At the r²SCAN level, GeVO4 (Cmmm, No. 65) shows a volume per atom of 9.5 Å³/atom.

According to the study of a defect (r²SCAN, along one configuration coordinate), K on the Ba site (KBa) in ZrBa4O6 (R-3c, No. 167) has a HR factor of the defect of 24.3 and a room-temperature linewidth of the acceptor emission band of 0.59 eV.

According to an estimate of Ce³⁺'s light (PBEsol ΔSCF and a learned potential's force constants), CaY2Be2P4ON10 (P4bm) has an estimated Ce³⁺ Stokes shift of 0.23 eV and an est. emission FWHM per band (Ce³⁺ doublet, 300 K) of 213 meV.

At the r²SCAN level, W2Ta4Hf2N9 (Amm2, No. 38) shows a volume per atom of 12.0 Å³/atom.